- moissanite-6H (SiC), (0001) biaxial strain, ε = +1.6%: PBEsol (remark: without LO-TO splitting) highest phonon wavenumber at q = 0 (without LO–TO splitting) 915 cm-1 [experiment: unstrained SiC (3C (zinc blende), F-43m): highest zone-centre phonon 797.5 cm⁻¹ (292 K, FTIR reflectance)]
- Mg2Zn5Se7 (R3m, rhombohedral): PBEsol direction-averaged hole mass mh (harmonic mean) 0.334 m0, isotropic shear modulus μ (Hill approximation) 22.50 GPa, VRH Young's modulus 59.87 GPa, C11 92.22 GPa, C12 45.24 GPa
- Ga2Ge2O7 (Fd-3m): r2SCAN highest Γ-point phonon frequency of the simulation cell 901.5 cm-1
- LuAgSSe (R-3m, rhombohedral): N12 computed lowest direct band-gap energy E_dir 1.564 eV
- CaTiPt2Sn (I-4m2, tetragonal), in the CaTiPt2Al lattice: HISS computed energy gap 0.0 eV
- TaPd (P4/nmm), +1.5% biaxial strain in the (001) plane: PET-OMat-S (machine-learned potential) mean atomic volume 17 A^3/atom
- KGeP (P63mc): PET-OMAD-S (machine-learned potential) C44 23.94 GPa, Poisson's ratio νH in the Hill approximation 0.239, polycrystalline longitudinal elastic wave velocity vl 4.687 km s⁻¹, polycrystalline transverse sound velocity 2.743 km s⁻¹, Debye temperature ΘD from the average sound velocity 311.4 K
- TaNbPt2Pd8 (C2/m), +3% uniaxial strain along [100]: PBEsol mean atomic volume 15 A^3/atom
- Cu2CdGeSe2S2 (P1, triclinic): MACE-MPA-0 (machine-learned potential) (remark: without LO-TO splitting) highest phonon wavenumber at q = 0 (without LO–TO splitting) 302 cm-1
- RuRh4Al5 (P4/mmm): HSE06 N(E) within ~0.2 eV of EF 0.152 states/eV per atom
- La2Se2HF (P-6m2, hexagonal): LDA direction-averaged hole mass mh (harmonic mean) 0.936 m0
- MgLaAg2Hg2 (P-3m1, trigonal): PBEsol formation energy from the elements -0.3 eV per atom
- Mg5ZnO6 (P-6m2, hexagonal), (11-20) biaxial strain, ε = -1%: rigid-ion Morse (force field) mean atomic volume 11 A^3/atom
- InAl2B2As5 (R3m, rhombohedral): r2SCAN mean atomic volume 20 A^3/atom
- Sr3Ca2Bi2O2 (P-4m2, tetragonal): r2SCAN formation energy from the elements -1.9 eV per atom
- GePbC3 (R-3m, rhombohedral): SCAN+rVV10 computed energy gap 0.0 eV
- YScPdCu (F-43m, cubic): SevenNet-0 (machine-learned potential) polycrystalline longitudinal elastic wave velocity vl 3.978 km s⁻¹, polycrystalline transverse sound velocity 1.413 km s⁻¹, Debye temperature ΘD from the average sound velocity 176.8 K
- Cu2ZnSnS4 (I-4, tetragonal), (001) biaxial strain, ε = -1.2%: r2SCAN mean atomic volume 20 A^3/atom [experiment: unstrained Cu2ZnSnS4 (I-4): volume 20.02 Å³/atom (293 K, diffraction)]
- NiAu2In4 (R-3m, rhombohedral), in the PdAu2In4 lattice: r2SCAN lowest zone-center optical phonon frequency (negative if imaginary) 49.32 cm-1
- Cu2O (Pn-3m), +1.5% shear strain between [110] and [001]: r2SCAN elastic strain energy 0.059 meV per atom, shear stress σs 0.098 GPa
- V3Au (Cmmm, orthorhombic): r2SCAN N(E) within ~0.2 eV of EF 1.056 states/eV per atom, average electron speed at the Fermi level 2.628 10⁵ m/s, free-carrier plasma energy averaged over all directions 4.626 eV, direction-averaged ρλ 8.779 10⁻¹⁶ Ω m²
- Be2Zn2TeS3 (Pm, monoclinic): r2SCAN formation energy from the elements -0.9 eV per atom
- MgZnCd5Te7 (Cm, monoclinic): HSE06 mean atomic volume 34 A^3/atom
- W3Fe5 (P4/mmm, tetragonal), at p = 4.5 GPa: HSE06 N(E) within ~0.2 eV of EF 0.287 states/eV per atom, spin polarisation near the Fermi level 18.86 %, maximum atom-resolved spin moment 2.869 Bohr magnetons
- MgZrIrCo (F-43m, cubic): HSE06 (remark: without LO-TO splitting) highest phonon wavenumber at q = 0 (without LO–TO splitting) 318 cm-1
- BaSrAuSb (F-43m, cubic): WC electron effective mass 0.15 m0
- Ti3TaAl2C2 (P3m1, trigonal): PET-OMat-S (machine-learned potential) (remark: without LO-TO splitting) highest phonon wavenumber at q = 0 (without LO–TO splitting) 662 cm-1
- Mg4NbPN6 (Cm, monoclinic): PBEsol direction-averaged hole mass mh (harmonic mean) 1.610 m0, isotropic shear modulus μ (Hill approximation) 62.63 GPa, VRH Young's modulus 163.2 GPa, Poisson's ratio νH in the Hill approximation 0.303, polycrystalline longitudinal elastic wave velocity vl 7.948 km s⁻¹
- ZrSnTe4 (I-4, tetragonal): PBEsol C44 6.64 GPa, Poisson's ratio νH in the Hill approximation 0.366, polycrystalline longitudinal elastic wave velocity vl 1.911 km s⁻¹, polycrystalline transverse sound velocity 0.878 km s⁻¹, Debye temperature ΘD from the average sound velocity 89.21 K
- Ti2CoH2 (I4/mmm, tetragonal): rev-vdW-DF2 formation energy from the elements -0.4 eV per atom
- CuBr3 (R-3m, rhombohedral), in the AgBr3 lattice: r2SCAN mean NN distance 2.712 Å, mean Cu-site bond distance (CN = 6) 2.797 Å
- CdCN2 (R-3m, rhombohedral), under uniaxial strain of +1.5% in the [11-20] direction: PBEsol mean atomic volume 13 A^3/atom [experiment: unstrained CdCN2 (R-3m): volume 13.10 Å³/atom (diffraction)]